{"formula": "Ni3Te4 (nickel telluride)", "sg": "C2/m", "case": "at p = 4.5 GPa", "xc": "SevenNet-0 (machine-learned potential)", "volume [Å³/atom]": 19.4}
{"formula": "intermetallic Ag9Au", "sg": "Pmmm", "xc": "r2SCAN+SOC", "volume [Å³/atom]": 17.3}
{"formula": "CsRb2ReO4 (cesium rubidium rhenium oxide)", "sg": "I-4", "case": "-3.6% axial strain in the [110] direction", "xc": "PET-OMAD-S (machine-learned potential)", "volume [Å³/atom]": 21.3}
{"formula": "As1 In3 Sb2", "sg": "I4/mmm", "xc": "PET-OMat-S (machine-learned potential)", "volume [Å³/atom]": 27.3}
{"formula": "TiB12", "sg": "Fm-3m", "xc": "LAK", "volume [Å³/atom]": 7.6}
{"formula": "intermetallic WNiAl", "sg": "Cmmm", "xc": "SevenNet-l3i5 (machine-learned potential)", "remark": "doubtful: it relaxed to a cell whose proportions differ from the given one's by over 8%", "volume [Å³/atom]": 13.7}
{"formula": "MoV2N (molybdenum vanadium nitride)", "sg": "P4/nmm", "xc": "r2SCAN+SOC", "volume [Å³/atom]": 11.6}
{"formula": "beta-silicon nitride", "sg": "P63/m", "case": "-1.6% axial strain in the [0001] direction", "xc": "PET-OMat-S (machine-learned potential)", "volume [Å³/atom]": 10.5, "observed": "unstrained Si3N4 (P63/m): volume = 10.42 Å³/atom (diffraction)"}